First-principles data

Crystal; Symmetry; System; Method; Average volume per atom [A^3/atom]; expt.
B19 TiPd; Pmma; -; OFR2; 15.2; TiPd (Pm-3m): volume = 16.08 Å³/atom (diffraction)
B2 ScRu; Pm-3m; -; PBEsol; 15.9; volume = 16.43 Å³/atom (diffraction)
ScNi4Cu; F-43m; at 2 GPa; r2SCAN; 12.1; -
Hf2InC (hafnium indium carbide); R-3m; -; r2SCAN; 17.6; -
Mg3NiO4; Pm-3m; -; PBEsol; 9.1; -
CsLuO2; P6_3/mmc; -; PBEsol; 17.2; -
HgGa4P4Se; R3m; -; r2SCAN; 21.7; -
Cd2YPO6; R-3; -; LDA; 10.9; -
SrPtTeO6; P312; -1.5% biaxial strain in the (0001) plane; r2SCAN; 14.0; -
TiWInC; P-6m2; -; BLYP; 15.5; -
Sn4Pb2SeTe5; P3m1; -; B1WC; 31.0; -
LaAgMo2O8 (silver lanthanum molybdate); I-4; at 20 GPa; PBEsol; 11.5; -
Cs2KLa3Te6; C2/m; -; PBEsol; 40.6; -
TiRuGa; P-62m; -; PET-OMat-S (machine-learned potential); 14.9; -
Ba3Bi4O9; R32; -; r2SCAN; 19.9; -
MgBe2ZnS4; P-42m; -; SOGGA; 17.2; -
ordered Na1.25Li0.75S; Pm; -; HSE06; 18.9; -
Pt5Cu; P-62m; -; r2SCAN; 14.9; -
BaSrSnTe3; C2/m; -; PBEsol; 36.6; -
Sr6Te3S2Se; C2; -; SCAN+rVV10; 32.7; -
ZnPtAs; F-43m; -; HSE03+SOC; 17.7; -
LaBrI2; Cmcm; +1.5% biaxial strain in the (010) plane; r2SCAN+D3(BJ); 38.1; -
TiMoN; Pmn2_1; -; PBEsol; 11.8; -
AgInTe2; I-42d; -; HSE06; 34.2; volume = 33.02 Å³/atom (diffraction)